Computed values

formula & symmetry & system & theory & remark & result & experiment \\
\hline
Al4AsN3 & P-43m & P substituting for N, 1 in 12 & PBE & doubtful & volume change per atom 3.595 % & - \\
ordered Sc0.75In0.25N & I4/mmm & neutral scandium vacancy defect (site 2 of 2), 32-atom host supercell, chemical potentials taken from the elemental phases & PBEsol & - & defect formation enthalpy ΔHf 9.52 eV & - \\
brookite titania & Pbca & - & PBEsol & - & V/N 10.7 Å³/atom & volume 10.72 Å³/atom (diffraction) \\
Al2In2S5O & C2 & - & PBEsol & - & average electron effective mass 0.15 m_e & - \\
ZrHf2S2Se4 & - & nanosheet & HSE06 & - & computed largest gap near EF 1.401 eV; computed HOMO-LUMO energy gap ΔEHL 1.401 eV & - \\
ordered Ge0.0625Si0.9375 & Amm2 & indium atom occupying a silicon lattice site (site 4 of 8), site fraction 1/30 & r2SCAN & doubtful: it includes the strain energy of another functional's geometry & substitutional energy 1.31 eV & - \\
CuCdGe(010) & Ima2 & 12.7 Å slab & PBE & doubtful: it includes the strain energy of another functional's geometry & surface energy γ 0.42 J m⁻² & - \\
altaite (lead(II) telluride) & - & - & r2SCAN & - & polycrystalline longitudinal sound velocity 3.138 km/s; isotropic aggregate VS 1.821 km/s; Debye temperature from elastic constants 184.5 K & longitudinal speed of sound 2807 m/s, transverse speed of sound 1610 m/s, or 1.61 km/s (300 K, ultrasonic pulse-echo), Debye temperature 130 K (calorimetric, average over 20-260 K) \\
La2SbBi & R-3m & neutral lanthanum vacancy defect, 28-atom host supercell, chemical potentials taken from the elemental phases & PBEsol & - & defect formation enthalpy ΔHf 5.32 eV & - \\
MoW2GeSi5 & Cm & - & PET-MAD-S 1.6 (machine-learned potential) & - & V/N 13.6 Å³/atom & - \\
MgHf2Zr & Pmm2 & neutral Hf vacancy (site 3 of 4), 24-atom cell, from the pure elements & SevenNet-l3i5 (machine-learned potential) & - & defect formation enthalpy ΔHf 1.90 eV & - \\
ferrite (iron) & - & (111) facet, 9.8 Å slab & MEAM (force field) & - & surface energy γ 2.57 J m⁻² & Fe (bcc, Im-3m): mean surface energy 2.1 J/m² \\
α-molybdenum disilicide(001) & - & 11.8 Å slab & PBE & - & electronic density of states near the Fermi level (within about 0.2 eV) 0.355 states/eV per atom & - \\
PbSn3In4 & I-42m & arsenic atom occupying a lead lattice site, site fraction 1/4 & LDA & doubtful: it includes the strain energy of another functional's geometry & substitutional energy -0.26 eV & - \\
2H-silver indium oxide & P63/mmc & - & PBEsol & - & V/N 14.7 Å³/atom & AgInO2 (R-3m): volume 14.63 Å³/atom (diffraction) \\
HfZr2TiN2 & Amm2 & - & PBE & - & electronic density of states near the Fermi level (within about 0.4 eV) 0.523 states/eV per atom & - \\